formula & space group & case & expt. & method & result \\
\hline
TaSiC2 & P63mc & - & - & MACE-MPA-0 (machine-learned potential) & wavenumber of the lowest-lying optical phonon at the Brillouin zone centre (negative if imaginary) 57.48 1/cm \\
3R-CuAlO₂ & - & - & electronic permittivity = 3.6 (single crystal, along c, refractive index from interference fringes) & DFT-PBE & wavenumber of the lowest-lying optical phonon at the Brillouin zone centre (negative if imaginary) 152.1 1/cm; direction-averaged optical dielectric constant 5.511 \\
monoclinic FeCo₂NiB₄ & Pm, no. 6 & - & - & MACE-MPA-0 (machine-learned potential) & wavenumber of the lowest-lying optical phonon at the Brillouin zone centre (negative if imaginary) 160.8 1/cm \\
antifluorite Mg₂Sn & - & at 2 GPa & - & MACE-MPA-0 (machine-learned potential) & wavenumber of the lowest-lying optical phonon at the Brillouin zone centre (negative if imaginary) 203.4 1/cm \\
tetragonal In₃GaSe₄ & I4̄2m, no. 121 & +1% biaxial strain in the (001) plane & - & CHGNet 0.3.0 (machine-learned potential) & wavenumber of the lowest-lying optical phonon at the Brillouin zone centre (negative if imaginary) -67.00 1/cm \\
cubic TaAl₃ & Pm3̄m, no. 221 & on the lattice of TaIr3 & - & SevenNet-0 (machine-learned potential) & wavenumber of the lowest-lying optical phonon at the Brillouin zone centre (negative if imaginary) 173.8 1/cm \\
tetragonal Ca₂ZrSnO₆ & P4/mmm, no. 123 & - & - & SevenNet-0 (machine-learned potential) & wavenumber of the lowest-lying optical phonon at the Brillouin zone centre (negative if imaginary) -153.0 1/cm \\
trigonal BAl₃P₂As₂ & P3m1, no. 156 & - & - & GFN1-xTB (tight binding) & wavenumber of the lowest-lying optical phonon at the Brillouin zone centre (negative if imaginary) 49.92 1/cm \\